1. orthorhombic EuLiPSe4 (#40): PBE+D3 theoretical least direct gap 0.08 eV; vs expt.: band gap = 2.0 eV
2. Fe4CaSb12 skutterudite: r²SCANh lattice constant a 9.228 Å; vs expt.: a = 9.156 Å (powder X-ray diffraction)
3. calcite CaCO3 (#167): revPBE+D3 isotropic shear modulus 32.2 GPa, isotropic Young's modulus 84.6 GPa, isotropic Poisson's ratio 0.313, elastic constant C11 149 GPa, elastic constant C12 58.8 GPa, elastic constant C13 54.1 GPa; vs expt.: shear modulus = 31.8 GPa, Young's modulus = 88.3 GPa (polycrystal, pressed powder compact, 8 um particles, extrapolated to zero porosity, beam bending), Poisson's ratio = 0.317 (calcite), C11 = 144 GPa (single crystal, at 273 or 293 K), C12 = 55.78 GPa (calcite, single crystal, 300 K), C13 = 51.1 GPa (calcite)
4. NaCl-type YbS: PBEsol energy of formation -2.23 eV/atom; vs expt.: formation enthalpy = -97.9 kcal/mol (298 K)
5. perovskite OsNaO3: revPBE+D3 elastic constant C33 252 GPa, elastic constant C44 67.9 GPa, elastic constant C66 73.5 GPa
6. hexagonal FeGe (#191): optB86b-vdW (remark: in its own antiferromagnetic order) net moment 0.00 μB/atom; vs expt.: FeGe (P213): net moment = 0.5 μB/atom (on a bulk sample)
7. rutile SnO2: r²SCAN static permittivity 11.1; vs expt.: static permittivity = 9 (ceramic)
8. orthorhombic SmCsGeSe4 (#19): r²SCAN+D4 (remark: 4f levels left out) theoretical band gap 2.11 eV; vs expt.: band gap = 2.2 eV (orthorhombic)
9. CoSn-type PbRh: r²SCAN0 volume 20.4 Å³/atom; vs expt.: volume = 20.61 Å³/atom (diffraction)
10. LiYF4 (I41/a): HSE06+D3 Debye temperature 434 K
11. tetragonal Nb5Si3 (#140): r²SCAN+D3 energy of formation -0.77 eV/atom; vs expt.: formation enthalpy = -486 kJ/mol (298 K)
12. orthorhombic ZnBi2B2O7 (#32): r²SCAN+rVV10 cohesive energy 5.26 eV per atom
13. hcp Zn (P63/mmc): MS2 longitudinal speed of sound 4.40 km/s, transverse speed of sound 2.47 km/s, Debye temperature 327 K; vs expt.: longitudinal speed of sound = 4.21 km/s (polycrystal, 295 K), transverse speed of sound = 2.48 km/s, Debye temperature = 234 K (3-layer polytype, calorimetric, Debye curve fitted where Cm = half of 3R)
14. rhombohedral RbTi2P3O12 (#167): B3LYP isotropic shear modulus 63.5 GPa, isotropic Young's modulus 163 GPa, isotropic Poisson's ratio 0.288, elastic constant C11 184 GPa, elastic constant C12 75.1 GPa, elastic constant C13 105 GPa
15. Ni2P (P-62m): r²SCAN+D4 net moment 0.00 μB/atom
16. double perovskite NbAlCa2O6: PBE0 (remark: of the electrons alone, at long wavelengths) refractive index 1.99, birefringence 0.0126
17. SnTi2C MAX phase: PBE0 elastic constant C33 303 GPa, elastic constant C44 105 GPa, elastic constant C66 111 GPa
18. monticellite (MgCaSiO4) (#62): BLYP energy of formation -3.10 eV/atom; vs expt.: formation enthalpy = -2262.7 kJ/mol (monticellite, 298.15 K)
19. DyFeO3 (Pnma): PBE+D3 volume 11.2 Å³/atom; vs expt.: volume = 11.31 Å³/atom (293 K, diffraction)
20. ZnMoO4 (P-1): r²SCAN+D4 lattice constant a 6.929 Å, lattice constant b 8.322 Å, lattice constant c 9.635 Å, cell angle α 96.57 degrees, cell angle β 107.04 degrees, cell angle γ 101.57 degrees
21. δ-WC: PBE+D3 energy of formation -0.19 eV/atom; vs expt.: formation enthalpy = -9.67 kcal/mol, or -0.21 eV/atom (α, 298.15 K)
22. rhombohedral KIO3 (#160): revPBE (remark: it relaxed far from the starting structure) electronic permittivity 2.89
23. alpha-Na2B4O7 (#2): PBE+D3 theoretical band gap 4.72 eV
24. Heusler Ru2HfSn (Fm-3m): HSEsol lattice constant a 6.338 Å
25. D023 Al3Hf (#139), structure from r2SCAN relaxation: RPA energy of formation -0.40 eV/atom; vs expt.: formation enthalpy = -148 kJ/mol (powder, 300 K, high-temperature direct drop calorimetry)
26. cubic HgF2, structure from r2SCAN relaxation: RPA energy of formation -1.51 eV/atom; vs expt.: formation enthalpy = -422.6 kJ/mol (fluorite (C1), 298.15 K)
27. Fe2As (P4/nmm): vdW-DF2 bulk modulus 71 GPa; vs expt.: bulk modulus = 168.6 GPa (high-pressure synchrotron X-ray diffraction)
28. cubic Cu3N: PBE0 energy of formation 0.18 eV/atom; vs expt.: formation enthalpy = 17.78 kcal/mol (298 K)
29. monoclinic AlI3 (#14): PBEsol energy of formation -0.60 eV/atom; vs expt.: formation enthalpy = -0.80225 eV/atom
30. triclinic WCuO4: PBE volume 12.0 Å³/atom; vs expt.: volume = 11.10 Å³/atom (diffraction)
31. orthorhombic BiO4I (#29): revPBE+D3 lattice constant a 5.656 Å, lattice constant b 11.079 Å, lattice constant c 5.731 Å; vs expt.: a = 5.658, b = 11.039, c = 5.748 Å (296 K, diffraction, on the paper's own axes)
32. zincblende GaN (#216): BEEF-vdW volume 11.9 Å³/atom; vs expt.: GaN (P63mc): volume = 11.52 Å³/atom (diffraction)